InAlO3 (Cm, monoclinic) by PBE0@PBE -> calculated bandgap 4.35 eV
TaMoSe4 (P2/m, monoclinic), P = 0.5 GPa by LDA (VWN) -> calculated bandgap 0.00 eV
WMoS4 (P-6m2), -1.5% biaxial strain in the (0001) plane by B3PW91 -> calculated bandgap 1.85 eV; vs experimental value: unstrained WMoS4 (alloy, P63/mmc): band gap 1.4 eV (photoluminescence at ambient conditions)
LiSbSe2, 2D form, +1% equibiaxial in-plane strain by DFT-PBEsol -> calculated bandgap 0.00 eV
orthorhombic perovskite RbNbO3 by HSEsol -> calculated bandgap 3.49 eV
Na3SbO4 (P-43n, cubic), -2% (111) biaxial strain by DFT (r2SCAN) -> calculated bandgap 2.94 eV
GaAl2PAs2 (P3m1, trigonal), under biaxial strain of -3.6% in the (0001) plane, other dimensions fixed by GW (G0W0@PBE) -> calculated bandgap 1.53 eV
Na2S (P42/mnm, tetragonal) by GW (G0W0@PBE) (remark: doubtful: the k-mesh, or the interpolation on it, may be too coarse) -> calculated bandgap 2.73 eV
ordered Sb2Se0.5Te2.5 (P1, triclinic), +0.5% (010) biaxial strain by hybrid DFT (HSE06) -> calculated bandgap 0.39 eV
cubic BaSnO3 (Pm-3m, cubic) by DFT-PBE -> calculated bandgap 0.35 eV; vs experimental value: band gap 3.1 eV (perovskite)
Be3ZnS2Se2 (R3m) by DFT-PBEsol -> calculated bandgap 1.60 eV
Hf3SnO8 (Amm2) by DFT (LDA) -> calculated bandgap 3.06 eV
HfNbN2 (P3m1, trigonal), at the lattice parameters of TiNbN2 by DFT (LDA) -> calculated bandgap 0.00 eV
IrRhPt6 (P-6m2, hexagonal), under biaxial strain of -3.6% in the (0001) plane, other dimensions fixed by rev-vdW-DF2 -> calculated bandgap 0.00 eV
ScNbSi2 (Pmn21), +1.2% biaxial strain in the (010) plane by BLYP -> calculated bandgap 0.00 eV
In6P5As (C222, orthorhombic), -1.2% (001) biaxial strain by DFT (LDA) -> calculated bandgap 0.19 eV
LaAlO3 (P3m1) by hybrid DFT (HSE06) -> calculated bandgap 3.48 eV; vs experimental value: LaAlO3 (perovskite, R-3c): band gap 5.6 eV
SnSSe, sheet, -0.75% uniaxial strain in its plane, at right angles to a shortest lattice vector by PW91 -> calculated bandgap 0.86 eV
Cd2Bi2S4IBr (Cm, monoclinic), under biaxial strain of +3.6% in the (001) plane, other dimensions fixed by HSE06@PBE -> calculated bandgap 2.34 eV
MgCdGa2Al2O8 (Imm2) by HSE06@PBE -> calculated bandgap 4.48 eV
YInAl2O6 (R32, rhombohedral) by HSE06@PBE -> calculated bandgap 3.78 eV
SiSn (P63mc) by DFT (LDA) (remark: doubtful: the gap is so narrow that the bands may be crossed or inverted) -> calculated bandgap 0.05 eV
Zn3CoBr8, sheet by hybrid DFT (HSE06) (remark: doubtful: the run may have ended in a false, metastable or unconverged electronic or spin state) -> calculated bandgap 2.13 eV
HfCrN2 (P-3m1), on the lattice of HfMoN2 by DFT-PBEsol -> calculated bandgap 0.00 eV
rock-salt ZnO (Fm-3m, cubic) by HSE06@PBE -> calculated bandgap 2.70 eV; vs experimental value: ZnO (hexagonal): band gap 3.3 eV (298 K, direct, approximate)
rock-salt PbTe (Fm-3m, cubic) by GW (G0W0@PBE) -> calculated bandgap 1.05 eV; vs experimental value: band gap 0.31 eV (cubic, 298 K)
HfZrN (Cmmm, orthorhombic) by WC -> calculated bandgap 0.00 eV
MoIr2B4 (Immm, orthorhombic) by DFT-PBE -> calculated bandgap 0.00 eV
Ag2NiSn (Pmn21, orthorhombic), -1.6% (010) biaxial strain by DFT-PBE -> calculated bandgap 0.00 eV
B20 FeSi by hybrid DFT (HSE06) (remark: doubtful: the step to a band edge, which was taken from another method's bands, may not hold here) -> calculated bandgap 1.43 eV; vs experimental value: band gap 0.06 eV (ε, B20)
FeMn2 (P-3m1, trigonal) by PW91 (remark: doubtful) -> calculated bandgap 0.00 eV
LuSi2TaO8 (I-4, tetragonal), +1.2% (001) biaxial strain by HSE06@PBE -> calculated bandgap 5.28 eV